Computed values

Task: estimate the MACE-MPA-0 (machine-learned potential) result for trigonal Hf2VS5Te (P3m1, #156) (remark: doubtful: it includes the strain energy of another functional's geometry).
Answer: enthalpy of formation -1.12 eV/atom

Q: What does r2SCAN meta-GGA give for Cs2SnCl2At2 (I4/mmm)?
A: The enthalpy of formation is -1.59 eV/atom.

Q: What does SevenNet-l3i5 (machine-learned potential) give for orthorhombic SnGaCl5 (Immm, #71)?
A: The volume is 29.4 Å^3/atom.

Task: estimate the MS-PBEl result for Heusler MnCo2Ge (biaxially strained by +1.5% in the (001) plane).
Answer: D(E) averaged from about 0.2 eV below to about 0.2 eV above E_F 0.340 states/eV per atom, mean magnitude of the group velocity on the Fermi surface 4.802 10⁵ m/s, electron spin polarization in an energy window around E_F 95.87 %, maximum spin magnetic moment on a single atom 3.148 μ_B, energy relative to the unstrained structure 4.086 meV per atom and direction-averaged in-plane stress σ_ip (positive for tension) 3.981 GPa
When unstrained MnCo2Ge (Fm-3m) is measured, the ordered moment is 3.61 μB (for Mn, spin moment, neutron scattering).

Q: What does MACE-MPA-0 (machine-learned potential) give for BaRhSbO6 (P-31c)?
A: The Hill-averaged shear modulus G_H is 28.89 GPa, the Hill Young's modulus E_H is 77.24 GPa, the elastic modulus C11 is 164.3 GPa, the elastic modulus C12 is 89.94 GPa, the elastic modulus C13 is 40.37 GPa and the elastic modulus C33 is 92.98 GPa.

Q: What does SevenNet-l3i5 (machine-learned potential) give for cubic PdAl2 (Fm-3m, #225) (biaxially strained by -0.5% in the (110) plane)?
A: The energy relative to the unstrained structure is 0.201 meV per atom and the direction-averaged in-plane stress σ_ip (positive for tension) is -0.389 GPa.

Q: What does r2SCAN meta-GGA give for orthorhombic Fe2CoPt3 (Cmmm, #65) (at 20 gigapascals)?
A: The volume is 12.8 Å^3/atom.

Task: estimate the TASK result for rhombohedral KAgC2N2 (R-3m, #166) (-2% uniaxial strain parallel to [1-100]).
Answer: calculated lowest direct bandgap 4.774 eV

Q: What does HSE06 hybrid DFT give for cubic ThRhAs (F-43m, #216) (cell parameters taken from ThRhSb)?
A: The calculated lowest direct bandgap is 0.759 eV and the orientationally averaged effective hole mass (harmonic average) is 0.197 m0.

Q: What does PET-OMAD-S+D3(BJ) (machine-learned potential) give for orthorhombic C6H18AlCl3N2 (Pnma, #62) (+1% uniaxial strain parallel to [100])?
A: The volume is 9.4 Å^3/atom.
When unstrained C6H18AlCl3N2 (Pnma) is measured, the volume is 10.38 Å³/atom (203 K, diffraction).

Task: estimate the r2SCAN meta-GGA result for tetragonal perovskite KNbO3 (biaxially strained by +1% in the (110) plane).
Answer: energy relative to the unstrained structure 1.692 meV per atom and direction-averaged in-plane stress σ_ip (positive for tension) 2.353 GPa

Q: What does OFR2 give for MgMnZn2N (P4/mmm) (remark: not the ground state)?
A: The magnetization M is 0.56 μ_B/atom.

Q: What does DFT (PBEsol) give for tetragonal InSnAs (I4mm, #107)?
A: The calculated density is 7.219 g/cc, the average distance from each atom to its closest neighbor is 2.993 Å, the unit-cell edge length a is 3.551 Å, the cell length c is 11.25 Å and the ⟨d_NN⟩ (As site, 12-fold coordination) is 3.193 Å.

Task: estimate the PET-OMat-S (machine-learned potential) result for orthorhombic CoNi4Cu3 (Cmmm, #65).
Answer: min. optical phonon freq. at Γ (imag. as negative) 125.4 cm-1

Task: estimate the r2SCAN meta-GGA result for ilmenite LiNbO3 (ε = +2.25% along [1-100], all other strain components zero).
Answer: calculated lowest direct bandgap 4.311 eV
In experiments on unstrained LiNbO3 (R3c), the smallest direct gap is 4.0 eV (single crystal, 298 K, direct transition).

Task: estimate the DFT-LDA result for CO2-III (Cmce) (at 4 GPa).
Answer: min. optical phonon freq. at Γ (imag. as negative) 102.4 cm-1

Q: What does r²SCAN+D3(BJ) give for cubic Rb2LiAsF6 (Fm-3m, #225)?
A: The volume is 14.4 Å^3/atom.

Task: estimate the DFT (PBEsol) result for monoclinic Ba3Ag2P4 (C2/m, #12).
Answer: calculated bandgap 0.00 eV

Task: estimate the PBEsol+D3(BJ) result for tetragonal Rb2ZnF2I2 (I4/mmm, #139).
Answer: electron effective mass m* 0.38 m0

Task: estimate the MVS result for cubic Tm3PbB (Pm-3m, #221).
Answer: magnetization M 1.18 μ_B/atom

Q: What does HSE06+BSE give for rhombohedral perovskite LaAlO3 ([0001]–[11-20] shear strain: +3%)?
A: The spectral reflectance at 589 nm is 13.42 % and the optical constant n at 589 nm is 2.156.
Experiment gives unstrained LaAlO3 (R-3c) a refractive index of 2 (at 1240 nm, spectroscopic ellipsometry).

Q: What does HSE06 hybrid DFT give for tetragonal LaYLiAl (P4mm, #99) (remark: doubtful: it includes the strain energy of another functional's geometry)?
A: The enthalpy of formation is -0.25 eV/atom.

Q: What does MACE-MPA-0 (machine-learned potential) give for Al4BN4As (R3m)?
A: The B_0 is 133 GPa.

Task: estimate the DD-r²SCANH result for NaAu3ZrTe4 (P-42m) (-2.4% biaxial strain in the (100) plane).
Answer: calculated bandgap 1.46 eV

Q: What does HSE06 hybrid DFT give for hexagonal NiZn2In (P63/mmc, #194) (remark: doubtful: it includes the strain energy of another functional's geometry)?
A: The enthalpy of formation is -0.12 eV/atom.

Q: What does DFT-LDA give for triclinic Ag4In4Se5S3 (P1, #1) ((001) in-plane biaxial strain of +2%, no out-of-plane cell relaxation)?
A: The calculated lowest direct bandgap is 0.151 eV.

Q: What does DFT (PBEsol) give for rhombohedral Y2CoWO6 (R-3, #148) (ferromagnetically ordered)?
A: The maximum spin magnetic moment on a single atom is 1.956 μ_B, the D(E) averaged from about 0.2 eV below to about 0.2 eV above E_F is 0.576 states/eV per atom and the electron spin polarization in an energy window around E_F is -17.34 %.

Q: What does DFT (PBEsol) give for MgAl10O16 (R3m) (+0.8% uniaxial strain along [1-100])?
A: The calculated lowest direct bandgap is 4.590 eV.

Q: What does LAK give for Hf3TaAl2C2 (P-3m1) (P-3m1 order with 17% unlike pairs)?
A: The D(E) averaged from about 0.4 eV below to about 0.4 eV above E_F is 0.282 states/eV per atom.

Q: What does HSE06 hybrid DFT give for orthorhombic Li2O (Pnma, #62) (remark: doubtful: the differences between the cells may be largely numerical noise or rounding)?
A: The electron effective mass m* is 0.77 m0.

Task: estimate the DFT-LDA result for tetragonal ordered Hf0.5Zr0.5Si (P4/mmm, #123).
Answer: D(E) averaged from about 0.2 eV below to about 0.2 eV above E_F 0.249 states/eV per atom and mean magnitude of the group velocity on the Fermi surface 3.811 10⁵ m/s

Q: What does r²SCAN+rVV10 give for PtTe2O6F2 (P-3)?
A: The volume is 14.2 Å^3/atom.